Simulation summary

ordered Ge<sub>0.5</sub>Sn<sub>0.5</sub>O<sub>2</sub> (P-6m2)
functional: HSE06@PBE
calculated E<sub>g</sub> (direct): 4.026 eV

lanthanum ruthenium aluminum oxide (La<sub>2</sub>RuAlO<sub>6</sub>) (P4/mmm)
functional: HSE03
maximum atom-resolved spin moment: 0.764 μB

cobalt niobium silicide (CoNbSi<sub>2</sub>) (Pmmm), same cell size and shape as CoVSi<sub>2</sub>
functional: optB86b-vdW
calculated E<sub>gap</sub>: 0.00 eV

W<sub>2</sub>AuAl<sub>5</sub> intermetallic (P4/mmm)
functional: r²SCAN
remark: doubtful
average DOS within approximately ±0.2 eV of the Fermi level: 0.159 states/eV per atom

Ge5Se4Te (C2/m)
functional: r²SCAN
calculated E<sub>g</sub> (direct): 0.171 eV

Cd6ZnSTe6 (Cm)
functional: revPBE
remark: doubtful: it includes the strain energy of another functional's geometry
E<sub>f</sub>: -0.48 eV/atom

lithium iridium rhenium oxide (Li<sub>2</sub>IrReO<sub>6</sub>) (R3), +1% biaxial strain parallel to (0001)
functional: GGA-PBEsol
atomic volume: 9.9 Å³ per atom

alpha′-InAg<sub>3</sub> (Pm-3m)
functional: r²SCAN
cell parameter a: 4.188 angstrom
mass density: 9.911 g/cm^3
mean nearest-neighbour distance: 2.961 angstrom
measured: a = 4.144 Å (diffraction)

wurtzite InN (P63mc), +0.5% biaxial strain in the (0001) plane
functional: PBE0
calculated E<sub>g</sub> (direct): 1.415 eV
measured: unstrained InN (P63mc): band gap = 0.69 eV

tungsten molybdenum bismuth chloride (WMoBi<sub>2</sub>Cl<sub>2</sub>) (P-6m2)
functional: rVV10
average DOS within approximately ±0.2 eV of the Fermi level: 0.942 states/eV per atom
spin polarization around the Fermi energy: 20.81 %
maximum atom-resolved spin moment: 0.685 μB

W<sub>2</sub>NbTaS<sub>4</sub>Se<sub>4</sub> (P-6m2), -0.8% biaxial strain parallel to (0001)
functional: PBE+D3(BJ)
atomic volume: 19.0 Å³ per atom

silver tantalum niobium oxide (Ag<sub>2</sub>TaNbO<sub>6</sub>) (R-3)
functional: SevenNet-0 (machine-learned potential)
bulk modulus B: 165 GPa

AlInPAs (Pmm2)
functional: GGA-PBEsol
cell parameter a: 4.067 angstrom
lattice parameter b: 4.094 angstrom
lattice parameter c: 5.772 angstrom
mass density: 4.280 g/cm^3
mean nearest-neighbour distance: 2.451 angstrom
shortest As–X distance (X in the first shell): 2.460 angstrom

RuO2 (P42/mnm), +1.2% biaxial strain in the (001) plane
functional: MACE-MPA-0 (machine-learned potential)
E<sub>strain</sub>: 2.164 meV per atom
mean in-plane normal stress in the tension-positive convention: 2.628 GPa

Pb2HfNbO6 (P4/mmm)
functional: GGA-PBE
E<sub>f</sub>: -2.27 eV/atom

Ta2Nb2AsP3 (Pmm2), +1.2% uniaxial strain along [100]
functional: r²SCAN
E<sub>strain</sub>: 1.842 meV per atom
uniaxial stress σ (positive in tension): 3.059 GPa

calcium zinc hydride (Ca<sub>2</sub>ZnH<sub>6</sub>) (I4/mmm)
functional: GGA-PBEsol
E<sub>f</sub>: -0.39 eV/atom

zinc carbide (ZnC<sub>6</sub>) (P6/mmm)
functional: GFN1-xTB (tight binding)
atomic volume: 15.0 Å³ per atom

InB<sub>2</sub>N<sub>3</sub> (P6<sub>3</sub>/mmc)
functional: optB88-vdW
average DOS within approximately ±0.4 eV of the Fermi level: 0.103 states/eV per atom

tantalum vanadium carbide (TaV<sub>3</sub>C<sub>4</sub>) (Pm-3m)
functional: GGA-PBE
softest optical mode frequency at q = 0 (negative if unstable): 185.3 1/cm

RuCoSi4 (R-3m), at 4.5 GPa
functional: GGA-PBEsol
average DOS within approximately ±0.2 eV of the Fermi level: 0.350 states/eV per atom

Nb<sub>2</sub>CoNi intermetallic (Pmmm)
functional: GGA-PBE
mass density: 8.889 g/cm^3
mean nearest-neighbour distance: 2.690 angstrom
cell parameter a: 2.774 angstrom
lattice parameter b: 3.710 angstrom
lattice parameter c: 5.508 angstrom
average of the 12 shortest interatomic distances from the Nb site: 2.718 angstrom

Zn<sub>2</sub>NBr (P3m1)
functional: PET-OMAD-S+D3(BJ) (machine-learned potential)
atomic volume: 16.8 Å³ per atom

CoNiSn intermetallic (P3m1)
functional: rSCAN
net magnetization: 0.40 μB/atom

magnesium lead tin sulfide (Mg<sub>2</sub>PbSn<sub>2</sub>S<sub>5</sub>) (I4/mmm), (001)-plane biaxial strain: +2%, cell clamped out of plane
functional: GGA-PBE
mean nearest-neighbour distance: 2.643 angstrom
shortest Mg–X distance (X in the first shell): 2.498 angstrom
longest Mg–X distance (X = first-shell neighbor): 2.928 angstrom

pyrochlore Nb<sub>2</sub>Ca<sub>2</sub>O<sub>7</sub>, +0.5% biaxial strain parallel to (110)
functional: GGA-PBEsol
calculated E<sub>g</sub> (direct): 1.702 eV

ordered RuGe<sub>0.5</sub>Si<sub>0.5</sub> (P2<sub>1</sub>), -1% biaxial strain parallel to (001)
functional: GGA-PBEsol
atomic volume: 13.4 Å³ per atom

lutetium aluminum oxide (LuAl<sub>3</sub>O<sub>6</sub>) (R3), +0.75% biaxial strain parallel to (11-20)
functional: SevenNet-l3i5 (machine-learned potential)
atomic volume: 9.8 Å³ per atom

BaY2MnO5 (Immm)
functional: GGA-PBEsol
average DOS within approximately ±0.2 eV of the Fermi level: 0.218 states/eV per atom
spin polarization around the Fermi energy: -45.71 %
maximum atom-resolved spin moment: 3.713 μB

Ge<sub>2</sub>VSbTe<sub>5</sub> (P3m1), -0.5% uniaxial strain parallel to [11-20]
functional: rev-vdW-DF2
calculated E<sub>gap</sub>: 0.00 eV

Hf2ZrV (Imm2), +1% biaxial strain in the (001) plane, other dimensions held
functional: GGA-PBEsol
calculated E<sub>gap</sub>: 0.00 eV

ordered AlAs<sub>0.5</sub>Sb<sub>0.5</sub> (P-4m2), -1% uniaxial strain parallel to [100]
functional: SevenNet-l3i5 (machine-learned potential)
E<sub>strain</sub>: 0.503 meV per atom
uniaxial stress σ (positive in tension): -0.613 GPa